Calculated properties

* TaTiSi4 [C2/m], fixed ZrTiSi4 cell: DFT-HSE06 calculated bandgap 0.00 eV
* AsS2 [C2/m]: HSE06+D3(BJ) calculated bandgap 1.36 eV
* Pt2Cu3 [R-3m]: DFT-HSE06 calculated bandgap 0.00 eV
* Mg2TiTaN4 [P2/m]: DFT-HSE06 calculated bandgap 0.00 eV
* BaPdAgZn [R3m]: DFT-HSE06 calculated bandgap 0.00 eV
* BeHg3Te4 [I-42m]: HSE12 calculated bandgap 1.04 eV
* Ti3IrAgIn3 [P-6]: DFT-HSE06 calculated bandgap 0.00 eV
* Sc3InBi2O4 [Amm2]: DFT-HSE06 calculated bandgap 0.00 eV
* Cr3Ga [Fm-3m]: HSE12 calculated bandgap 0.00 eV
* In2PdNi [P4/mmm], applied [001]–[100] shear of +6.75%: rev-vdW-DF2 calculated bandgap 0.00 eV
* SnGe2SiO8 [P2/m]: vdW-DF3-opt2 calculated bandgap 1.52 eV
* Mg4Cu3AgSb4 [P-43m]: DFT-HSE06 calculated bandgap 0.00 eV
* LaBi2O4Br [P4/mmm]: r2SCAN+D3(BJ) calculated bandgap 1.57 eV
* InZrTe [P4/nmm]: HISS calculated bandgap 0.00 eV
* InAl6Sb3As4 [C2/m], at 8 gigapascals: vdW-DF-cx calculated bandgap 0.00 eV
* ScAgZnAl [F-43m], under biaxial strain of +3% in the (001) plane, other dimensions fixed: DFT-HSE06 calculated bandgap 0.00 eV
* Ga3Al5As8 [R3m]: r2SCAN0+SOC calculated bandgap 2.67 eV
* 2H-WS2, at 6 gigapascals: HSE06+D3(BJ) calculated bandgap 1.21 eV; vs measured: WS2 (P63/mmc) at ambient pressure: band gap 1.35 eV (indirect, bulk)
* Li2MgZnH6 [R3], at 3 gigapascals: evGW0@r2SCAN calculated bandgap 4.85 eV
* LiCl [P6_3/mmc]: HSEsol+SOC calculated bandgap 6.88 eV; vs measured: LiCl (phase not stated): band gap 9.4 eV (minimum gap)
* CdPbSSe [P-6m2]: mBEEF calculated bandgap 0.93 eV
* Cu5SnSb [P4/mmm]: DFT-HSE06 (remark: doubtful: it relaxed to a cell whose proportions differ from the given one's by over 8%) calculated bandgap 0.00 eV
* Pt2CuLi [Fm-3m], fixed Pt2CuZn cell: HSEsol calculated bandgap 0.00 eV
* YAl2GaN4 [Pmm2]: DFT-HSE06 calculated bandgap 3.02 eV
* NbCoP [P-62m]: DFT-PBEsol calculated bandgap 0.00 eV
* Pb2CdSn2S5 [R-3m], (0001) biaxial strain, ε = -1.5%: DFT-HSE06 calculated bandgap 0.37 eV
* BaSrZr2O6 [I-42m]: DFT-HSE06 calculated bandgap 5.05 eV
* WC-type MoN [P-6m2], applied [1-100]–[11-20] shear of +1.5%: MS2 calculated bandgap 0.00 eV; vs measured: unstrained MoN (P63mc): band gap 0 eV (a metal, no gap)
* GaAsO4 [I-4], fixed GaVO4 cell: DFT-PBEsol calculated bandgap 2.96 eV
* Sc2AgF8 [C2/m]: r2SCAN+rVV10 calculated bandgap 0.00 eV
* SrZnPt2Sn [I-4m2]: DFT-HSE06 calculated bandgap 0.00 eV
* Cd6TeS4Se [Cm]: AM05 calculated bandgap 0.89 eV